Within r2SCAN meta-GGA, Ni5O6 in C2/m is found to have a Weiss constant θ of -256 K.
Ir2NiV3 in Cmmm was studied in r2SCAN meta-GGA, where its Weiss constant θ equals 95 K.
Within r2SCAN meta-GGA, Rb3MnO3 in P21/c is found to have a Weiss constant θ of -180 K.
Within r2SCAN meta-GGA, Fe2Ta2Y in I4/mmm (remark: The state that began with all its spins parallel has lost its moments, and lies 21 meV per spin above this order in r2SCAN, which is far less than parallel spins do in the model. So its spins don't follow the model, and none of these values can be relied on) is found to have a Weiss constant θ of -597 K.
Mn2FeSbO6 in P21/c was studied in r2SCAN meta-GGA, where its Weiss constant θ equals -356 K. In the lab, it shows a Curie-Weiss temperature of -180 K (roughly, fitted between 300 and 500 K, from the magnetic susceptibility, on a polycrystal).
Ir3Ni in Pmmm was studied in r2SCAN meta-GGA, where its Weiss constant θ equals 41 K.
Ru3V3Si2 in R3m was studied in r2SCAN meta-GGA, where its Weiss constant θ equals 234 K, its stiffness constant D in the magnon dispersion E = Dq² equals 864 meV Å² and its exchange stiffness parameter equals 3.5 pJ/m.
Within r2SCAN meta-GGA, ZrCrAl6 in P4/mmm is found to have a Weiss constant θ of 854 K.
Within r2SCAN meta-GGA, Nb3V3Pt2 in R32 is found to have a Weiss constant θ of 37 K.
Within r2SCAN meta-GGA, W2MnYO8 in P1 is found to have a Weiss constant θ of -51 K.
CoCuYBaO5 in P4/nmm was studied in r2SCAN meta-GGA, where its Weiss constant θ equals -90 K.
NiLaBaSe3 in Cmcm was studied in r2SCAN meta-GGA (remark: With all its spins parallel, the crystal lies 43 meV per spin above this order in r2SCAN+rVV10, which is far more than in the model. So its spins don't follow the model, and none of these values can be relied on), where its Weiss constant θ equals -14 K.
Fe2MgO4 in Cmcm was studied in r2SCAN meta-GGA, where its Weiss constant θ equals -571 K.
CrWB2 in Amm2 was studied in r2SCAN meta-GGA (remark: With all its spins parallel, the crystal lies 65 meV per spin above this order in r2SCAN, which is far more than in the model. So its spins don't follow the model, and none of these values can be relied on), where its Weiss constant θ equals 285 K.
MnCoO4 in P-1 was studied in r2SCAN meta-GGA, where its Weiss constant θ equals -184 K.
Within r2SCAN meta-GGA, Fr2NiCrS4 in P-1 is found to have a Weiss constant θ of -203 K.
Eu8(CN)(CN2)3I9 in P3m1 was studied in r2SCAN+U, where its Weiss constant θ equals 6.6 K.
Within r2SCAN+U, EuCaH2Br2 in P4mm is found to have a Weiss constant θ of -0.012 K.
Within r2SCAN meta-GGA, IrNiCa2O6 in C2/m is found to have a Weiss constant θ of -110 K.
Within r2SCAN+U, Zn2EuGe2 in I4/mmm is found to have a Weiss constant θ of 7.8 K.
Nb2Ti3 in I4/mmm was studied in r2SCAN meta-GGA, where its Weiss constant θ equals 216 K.
Mn4MgCuO8 in P1 was studied in r2SCAN meta-GGA, where its Weiss constant θ equals -169 K.
Al2EuS4 in Cccm was studied in r2SCAN+U, where its Weiss constant θ equals -0.35 K.
Within r2SCAN meta-GGA, Fe2ScC2 in Fddd is found to have a Weiss constant θ of 19 K.